DFT results

Compound, Symmetry, System, Method, Remark, Result, expt.
fluorite CaF2, -, "Cd_Ca, site fraction 1/16", HSE12, -, calculated largest gap near E_F 9.052 eV; calculated HOMO-LUMO energy gap ΔE_HL 9.052 eV, undoped CaF2 (Fm-3m): band gap 11.8 eV
MgAl2TiO6, R3, -, DFT-HSE06, -, calculated largest gap near E_F 5.316 eV; calculated HOMO-LUMO energy gap ΔE_HL 5.316 eV, -
cubic BaZrO3, No. 221, "Pd_Zr, site fraction 1/8", r2SCAN0, -, calculated largest gap near E_F 3.777 eV; calculated HOMO-LUMO energy gap ΔE_HL 3.777 eV, "undoped BaZrO3 (cubic perovskite, Pm-3m): band gap 4.8 eV (powder, UV-visible spectroscopy)"
In2Ga4P3As3, No. 1, -, mTASK, -, calculated largest gap near E_F 1.230 eV; calculated HOMO-LUMO energy gap ΔE_HL 1.230 eV, -
SiAsS, -, "V_As^{0} in a sheet, 36-atom simulation cell", HSE12s, -, calculated largest gap near E_F 0.718 eV; calculated HOMO-LUMO energy gap ΔE_HL 0.544 eV; net magnetic moment of the simulation cell (spin only) 1 μB; maximum atom-resolved spin moment 0.083 μB, -
zirconium tin selenide (ZrSn2Se6), No. 164, -, r2SCAN+D3(BJ), -, calculated largest gap near E_F 0.722 eV; calculated HOMO-LUMO energy gap ΔE_HL 0.722 eV, -
InGa2As3, P1, "Pb substituting for In, 1 in 6", DFT-HSE06, -, calculated largest gap near E_F 0.546 eV; calculated HOMO-LUMO energy gap ΔE_HL 0.000 eV, -
Sr2OI2, No. 72, -, TM, -, calculated largest gap near E_F 3.348 eV; calculated HOMO-LUMO energy gap ΔE_HL 3.348 eV, -
Bi2Sb2S3Te3, -, "Bi_Te^{0} (next to 2 Bi and 1 Sb) in a sheet, 20-atom simulation cell", TASK, "doubtful: the moment doesn't fit the electron count, so bands are partly filled on this k-mesh", calculated largest gap near E_F 1.159 eV; calculated HOMO-LUMO energy gap ΔE_HL 0.000 eV, -
yttrium indium aluminum nitride (Y2InAlN4), No. 6, "V_N^{0} (site 4 of 4), 32-atom simulation cell", HSEsol, -, calculated largest gap near E_F 0.897 eV; calculated HOMO-LUMO energy gap ΔE_HL 0.528 eV; net magnetic moment of the simulation cell (spin only) 0.999 μB; maximum atom-resolved spin moment 0.113 μB, -
delafossite ScCuO2, R-3m, "Sn substituting for Sc, 1 in 13", DFT-PBEsol, -, calculated largest gap near E_F 1.253 eV; calculated HOMO-LUMO energy gap ΔE_HL 0.115 eV, "undoped ScCuO2 (3-layer polytype, R-3m): optical gap 3.88 eV (powder, UV-vis absorption spectra)"
CaBiO2I, No. 63, "S_O, site fraction 1/12", DFT-HSE06, -, calculated largest gap near E_F 3.667 eV; calculated HOMO-LUMO energy gap ΔE_HL 3.667 eV, -